{"compound": "LaNi2Ga intermetallic", "space_group": "Pmmn", "method": "r2SCAN", "E_f [eV atom⁻¹]": -0.50}
{"compound": "Cs3RbNp2Te6", "space_group": "C2/m", "method": "r2SCAN+rVV10", "E_f [eV atom⁻¹]": -1.25}
{"compound": "Gd3Ru intermetallic", "space_group": "Pnma", "method": "r2SCAN", "E_f [eV atom⁻¹]": -0.23}
{"compound": "C8H14Cl4CuN4S2", "space_group": "P-1", "method": "r2SCAN+rVV10", "E_f [eV atom⁻¹]": -0.28}
{"compound": "CrZn3 intermetallic", "space_group": "I4/mmm", "method": "r2SCAN", "E_f [eV atom⁻¹]": -0.01}
{"compound": "Ti7Al6", "space_group": "R-3m", "method": "r2SCAN", "E_f [eV atom⁻¹]": -0.35}
{"compound": "Pr2Pt2In", "space_group": "P4/mbm", "method": "r2SCAN", "E_f [eV atom⁻¹]": -1.09}
{"compound": "BaPbGa4O8", "space_group": "Imm2", "method": "r2SCAN", "E_f [eV atom⁻¹]": -2.14}
{"compound": "Ti8Sn2Bi intermetallic", "space_group": "C2/m", "method": "r2SCAN", "E_f [eV atom⁻¹]": -0.25}
{"compound": "AgCrTeF2", "space_group": "P4/mmm", "method": "r2SCAN", "E_f [eV atom⁻¹]": -1.65}
{"compound": "yttrium bismuth antimonide Y6Bi5Sb", "space_group": "C2/m", "method": "r2SCAN+rVV10", "E_f [eV atom⁻¹]": -1.18}
{"compound": "rubidium lead lanthanum bromide RbPbLaBr6", "space_group": "P-31c", "method": "r2SCAN+rVV10", "E_f [eV atom⁻¹]": -1.77}
{"compound": "Ti4V4Mo3 intermetallic", "space_group": "C2/m", "method": "r2SCAN", "E_f [eV atom⁻¹]": -0.04}
{"compound": "potassium thallium indium bromide KTl2In3Br6", "space_group": "C2/m", "method": "r2SCAN+rVV10", "E_f [eV atom⁻¹]": -0.97}
{"compound": "hexagonal Mg2Ni", "space_group": "P6222", "method": "r2SCAN", "E_f [eV atom⁻¹]": -0.12, "experiment": "formation enthalpy -39.57 kJ/mol, or -0.1367 eV/atom (calorimetry)"}
{"compound": "MgRuBi intermetallic", "space_group": "I4/mmm", "method": "r2SCAN", "E_f [eV atom⁻¹]": -0.14}